We ran DFT-PBEsol on an As_P center in NbP (I41md, #109) (site fraction 1/18) and found that its cell parameter a is 3.326 Å, its lattice parameter c is 11.30 Å, its ⟨d⟩ from the doped site to its 6 NNs is 2.568 Å and its relative variation of the volume per atom is 0.566 %.
When a Ti_Hf center (site 2 of 2) in Hf3ZrO8 (Pmm2, #25) (site fraction 1/6) is calculated with DFT-PBEsol, the cell parameter a is 3.541 Å, the length of lattice vector b is 7.109 Å, the lattice parameter c is 5.157 Å, the ⟨d⟩ from the doped site to its 4 NNs is 1.882 Å and the relative variation of the volume per atom is -0.441 %.
We ran DFT-PBE on N substituting for C (site 3 of 3) in WTi4C5 (R-3m) (6.67% N) and found that its cell parameter a is 3.067 Å, its lattice parameter c is 37.72 Å, its ⟨d⟩ from the doped site to its 6 NNs is 2.251 Å and its relative variation of the volume per atom is 0.133 %.
When Zr4Mo4S15Br (P3m1, #156) is calculated with PBE+D3(BJ), the cell parameter a is 6.669 Å and the lattice parameter c is 12.19 Å.
When SnGeO4 (Pc) is calculated with DFT-r2SCAN, the cell parameter a is 5.182 Å, the length of lattice vector b is 7.781 Å and the lattice parameter c is 5.026 Å.
We ran DFT-PBEsol on MnP-type PtGe and found that its cell parameter a is 5.739 Å, its length of lattice vector b is 3.702 Å, its lattice parameter c is 6.090 Å, its density is 13.74 g/cm3, its average distance from each atom to its closest neighbor is 2.487 Å and its shortest interatomic distance d_min is 2.487 Å. Measurements on it find a = 5.719, b = 3.697, c = 6.084 Å (diffraction, on the paper's own axes).
When Ga substituting for Zn in MgZnO2 (R3m) (under +3% of biaxial strain in the (0001) plane ({111} on the underlying cubic axes), 1 in 7) is calculated with DFT-PBE, the cell parameter a is 3.369 Å, the lattice parameter c is 15.66 Å, the ⟨d⟩ from the doped site to its 4 NNs is 1.929 Å and the relative variation of the volume per atom is 0.472 %.
When Mn3Ir (P63/mmc) is calculated with DFT (LDA), the cell parameter a is 5.070 Å, the lattice parameter c is 3.961 Å, the density is 13.45 g/cm3, the average distance from each atom to its closest neighbor is 2.412 Å and the shortest interatomic distance d_min is 2.377 Å. As measured, Mn3Ir (L12 (AuCu3 type), Pm-3m) has a density of 11070 kg/m³.
We ran DFT-r2SCAN on a Cd_Mg center (next to 2 Cu and 10 Mg) in Mg6CuSb (Amm2, #38) (dopant: Cd, 16.7%) and found that its cell parameter a is 4.870 Å, its length of lattice vector b is 6.194 Å, its lattice parameter c is 10.99 Å, its ⟨d⟩ from the doped site to its 12 NNs is 3.098 Å and its relative variation of the volume per atom is -2.592 %.
We ran DFT-r2SCAN on an Al_Ga center (site 2 of 2) in ZrGa3 (I4/mmm, #139) (dopant: Al, 6.67%) and found that its cell parameter a is 3.891 Å, its lattice parameter c is 9.068 Å, its ⟨d⟩ from the doped site to its 12 NNs is 2.903 Å and its relative variation of the volume per atom is -0.175 %.
We ran DFT-PBEsol on LaYB4C4 (P4/m) and found that its cell parameter a is 5.362 Å and its lattice parameter c is 3.714 Å.
We ran DFT-PBE on Hf2TiVO8 (Pm, #6) and found that its cell parameter a is 6.223 Å, its length of lattice vector b is 3.881 Å and its lattice parameter c is 9.236 Å.
We ran PBE+D3(BJ) on TaW2MoS8 (Pmm2) and found that its cell parameter a is 3.193 Å, its length of lattice vector b is 11.99 Å and its lattice parameter c is 5.537 Å.
We ran DFT-PBEsol on Sn substituting for Cr in a sheet of CrOCl (1 in 8) and found that its cell parameter a is 3.250 Å, its length of lattice vector b is 3.843 Å, its thickness between the outermost atoms is 5.284 Å, its ⟨d⟩ from the doped site to its 4 NNs is 2.268 Å and its relative change in area per atom is 3.076 %.
When AlSb (F-43m, #216) is calculated with DFT-PBEsol, the cell parameter a is 6.168 Å. When AlSb (F-43m) is measured, a = 6.13 Å (zincblende, 293 K).
When an In_Si center in SiGe11 (P3m1, #156) (site fraction 1/4) is calculated with DFT-PBE, the cell parameter a is 4.061 Å, the lattice parameter c is 20.11 Å, the ⟨d⟩ from the doped site to its 4 NNs is 2.598 Å and the relative variation of the volume per atom is 1.088 %.
We ran DFT-PBE on Cd substituting for Na (site 2 of 2) in Na2BiSbO6 (R3) (1 in 8) and found that its cell parameter a is 5.575 Å, its lattice parameter c is 16.01 Å, its ⟨d⟩ from the doped site to its 6 NNs is 2.427 Å and its relative variation of the volume per atom is 0.011 %.
We ran DFT-PBE on TiWCu (P3m1, #156) and found that its cell parameter a is 4.554 Å and its lattice parameter c is 2.516 Å.
When Bi substituting for Hf in HfZrN2 (P-3m1) (1 in 8) is calculated with DFT-r2SCAN, the cell parameter a is 3.187 Å, the lattice parameter c is 10.99 Å, the ⟨d⟩ from the doped site to its 6 NNs is 2.455 Å and the relative variation of the volume per atom is 2.572 %.
When Ba2BiSbO4Cl2 (Amm2) is calculated with DFT-PBE, the cell parameter a is 5.686 Å, the length of lattice vector b is 5.933 Å and the lattice parameter c is 13.25 Å.
We ran DFT-PBE on rock-salt CdS (Fm-3m) and found that its cell parameter a is 5.503 Å, its density is 5.759 g/cm3, its average distance from each atom to its closest neighbor is 2.751 Å and its average distance from Cd to its 6 nearest neighbors is 2.751 Å. Experiment gives it a = 5.464 Å (powder). Experiment gives CdS (hexagonal, P63mc) a density of 4.82 g/cm³ (298 K).
We ran DFT-PBEsol on an In_Pd center (9-fold site) in IrPd2NiGe2 (P4/nmm, #129) (dopant: In, 25%) and found that its cell parameter a is 3.937 Å, its lattice parameter c is 11.60 Å, its average nearest-neighbor distance at the doped site is 2.660 Å and its relative variation of the volume per atom is 4.128 %.
When B1 ZnO is calculated with DFT-PBE (remark: doubtful), the cell parameter a is 4.339 Å. Experiment gives it a = 4.275 Å (rocksalt, powder, 298 K, quenched to 1 bar, X-ray diffraction).
We ran DFT-PBEsol on TiTaGeSi3 (C2, #5) and found that its cell parameter a is 4.818 Å, its length of lattice vector b is 8.323 Å, its lattice parameter c is 4.947 Å, its density is 7.389 g/cm3, its average distance from each atom to its closest neighbor is 2.555 Å and its conventional-cell β is 119.1 °.
We ran DFT-PBE on O substituting for N (site 6 of 7) in Sc4InAl2N7 (R3m) (14.3% O) and found that its cell parameter a is 3.132 Å, its lattice parameter c is 53.55 Å, its ⟨d⟩ from the doped site to its 6 NNs is 2.259 Å and its relative variation of the volume per atom is -0.411 %.
We ran DFT-r2SCAN on an In_Si center (site 5 of 7) in SnSi7C8 (P3m1, #156) (dopant: In, 14.3%) and found that its cell parameter a is 3.174 Å, its lattice parameter c is 21.41 Å, its ⟨d⟩ from the doped site to its 4 NNs is 2.180 Å and its relative variation of the volume per atom is 6.063 %.
We ran DFT-PBEsol on BaPbTi2O6 (Pmm2, #25) and found that its cell parameter a is 3.928 Å, its length of lattice vector b is 7.843 Å and its lattice parameter c is 4.102 Å.
We ran PBE+D3(BJ) on Ga4TeSe2S (P2/m, #10) and found that its cell parameter a is 6.580 Å, its length of lattice vector b is 3.822 Å, its lattice parameter c is 16.07 Å, its density is 4.903 g/cm3, its average distance from each atom to its closest neighbor is 2.460 Å and its conventional-cell β is 90.69 °.
When an As_Si center (next to 4 Si) in Ge2Si5C (I-4, #82) (site fraction 1/20) is calculated with DFT-r2SCAN, the cell parameter a is 5.255 Å, the lattice parameter c is 10.20 Å, the ⟨d⟩ from the doped site to its 4 NNs is 2.391 Å and the relative variation of the volume per atom is 0.043 %.
We ran DFT-PBEsol on WSi2 (Immm, #71) ((100) biaxial strain, ε∥ = -0.5%) and found that its cell parameter a is 3.186 Å, its length of lattice vector b is 3.214 Å and its lattice parameter c is 7.775 Å.
We ran DFT-PBEsol on a Pb_Ga center in InGaZnO4 (R3m, #160) (site fraction 1/4) and found that its cell parameter a is 3.377 Å, its lattice parameter c is 26.12 Å, its ⟨d⟩ from the doped site to its 5 NNs is 2.167 Å and its relative variation of the volume per atom is 4.902 %.
We ran DFT-PBEsol on a Cd_Li center (next to 4 Ga and 4 Li) in Li2AuGa (F-43m, #216) (site fraction 1/16) and found that its cell parameter a is 6.202 Å, its ⟨d⟩ from the doped site to its 8 NNs is 2.730 Å and its relative variation of the volume per atom is 1.488 %.